Calculated properties

Within HSE06, CuIn2Se3Cl (Cm) is found to have a volume of 28.3 A^3/atom.

YNi2Cu4 (I4/mmm) was studied in MACE-MPA-0 (machine-learned potential), where its volume equals 13.9 A^3/atom.

Within MACE-MPA-0 (machine-learned potential), Mn$_{2}$Ge (P$\bar{6}$2m) (remark: doubtful: it relaxed to a cell whose proportions differ from the given one's by over 8%) is found to have a volume of 13.6 A^3/atom.

Within r2SCAN, Pt$_{4}$Pd$_{3}$Al (Fmmm) is found to have a volume of 14.8 A^3/atom.

CuHfNS (R-3m) was studied in r2SCAN, where its volume equals 14.0 A^3/atom.

Within PET-OMAD-S (machine-learned potential), La$_{2}$Ir$_{2}$Ga$_{3}$ (C2/m) is found to have a volume of 20.1 A^3/atom.

Ba$_{4}$Mo$_{2}$SO$_{7}$ (C2/m) was studied in PBEsol, where its volume equals 16.4 A^3/atom.

CsKAl2Te4 (C2) was studied in PBEsol, where its volume equals 37.8 A^3/atom.

Ta$_{3}$Mo$_{5}$ (I4/mmm) was studied in SevenNet-0 (machine-learned potential), where its volume equals 16.7 A^3/atom.

CoPdNi$_{4}$ (P4mm) was studied in MACE-MPA-0 (machine-learned potential), where its volume equals 11.8 A^3/atom.

orthorhombic-I ZrO2 (Pbca) was studied in HSE06, where its volume equals 11.2 A^3/atom. Experimentally, ZrO2 (P21/c) has a volume of 11.73 Å³/atom (298 K, diffraction).

Hf$_{6}$MnZn$_{5}$ (Immm) was studied in SevenNet-0 (machine-learned potential), where its volume equals 17.7 A^3/atom.

TaNb$_{3}$Ir$_{5}$ (Imm2) was studied in MACE-MPA-0 (machine-learned potential), where its volume equals 16.0 A^3/atom.

Y$_{5}$Au$_{4}$Al (P4/mmm) was studied in PBEsol, where its volume equals 22.5 A^3/atom.

Within r2SCAN, CaZn2Al2 (I4/mmm) is found to have a volume of 19.0 A^3/atom.

Within vdW-DF3-opt2, Ti6NbBi (Amm2) is found to have a volume of 17.7 A^3/atom.